DFT results

| Formula | Space group | System | Functional | Calculated band-gap energy [eV] | measured |
|---|---|---|---|---|---|
| bismuth antimonide (Bi3Sb5) | Cm, No. 8 | - | HSE06 hybrid DFT | 0.00 | - |
| Ge4SnSiN8 | R3m | -1% biaxial strain in the (0001) plane | r2SCAN meta-GGA | 2.11 | - |
| Li3SbO4 (lithium orthoantimonate) | Pmn2_1, No. 31 | - | DFT (PBE) | 2.73 | - |
| ordered MgGe0.5Si0.5N2 | Pc, No. 7 | - | HSE06@PBE | 4.98 | - |
| Rh2O3(II)-type diindium trioxide | - | - | revTPSS | 0.75 | In2O3 (cubic, Ia-3): band gap = 2.8 eV |
| SnS | P4/nmm | - | HSE06 hybrid DFT | 0.63 | SnS (Pnma): band gap = 1.08 eV (300 K, optical absorption) |
| WSe2 (tungsten(IV) selenide) | - | nanosheet | DFT (PBEsol) | 1.70 | - |
| alpha-aluminum trihydride | - | +2% [0001] uniaxial strain | r2SCAN meta-GGA | 2.87 | unstrained AlH3 (R-3c): optical gap = 3.72 eV (powder, UV-vis diffuse reflectance absorption edge) |
| ordered Ge1.5Si1.5N4 | P-6, No. 174 | (0001) biaxial strain, ε = -1.5% | PBE0@PBE | 5.65 | - |
| AgP2BiSe6 | - | sheet, +1.5% biaxial strain in its plane | revPBE+D3(BJ) | 1.36 | - |
| MgZn2S2Se | P3m1, No. 156 | - | GW (G0W0@PBEsol) | 2.56 | - |
| yttrium cadmium selenide (Y2CdSe4) | P3m1, No. 156 | P3m1 ordering, 50% unlike pairs | RPBE | 0.42 | - |
| yttrium aluminum nitride (YAlN2) | P3m1, No. 156 | - | r²SCAN+rVV10 | 2.12 | - |
| CSi3 | P3m1, No. 156 | -2.4% [0001] uniaxial strain | DFT (PBEsol) | 0.00 | - |
| calcium beryllium oxide (CaBe3O8) | R-3, No. 148 | - | HSE06@PBE | 4.46 | - |
| AlB2-type ScB2 | P6/mmm | at 12 GPa | DFT-LDA | 0.00 | ScB2 (P6/mmm) at ambient pressure: band gap = 0 eV (a metal, no gap) |
| 2H-aluminium nitride | - | (0001) biaxial strain, ε = +3.6% | HSE06@PBE | 4.77 | unstrained AlN (hexagonal, P63mc): band gap = 6.28 eV (0 K) |
| magnesium manganese zinc nitride (MgMnZnN3) | Cc, No. 9 | in the ferromagnetic phase | DFT (PBE) | 0.00 | - |
| YScGa4N6 | Cm | +2.4% biaxial strain in the (001) plane | PBE+SOC | 2.30 | - |
| ordered NiPS1.5Se1.5 | R3, No. 146 | - | r²SCAN+rVV10 | 1.30 | - |
| ScAlO3 (scandium orthoaluminate) | C2/m, No. 12 | (001) biaxial strain, ε = -2.25% | DFT (PBEsol) | 3.86 | - |
| AlBAs2 | P3m1 | - | rVV10 | 0.00 | - |
| ordered AlIn0.5Ga0.5S3 | R3, No. 146 | pressure: 6 GPa | HSE06@PBE | 2.57 | - |
| ordered Hf0.9Zr0.1 | P-6m2, No. 187 | - | AM05 | 0.00 | - |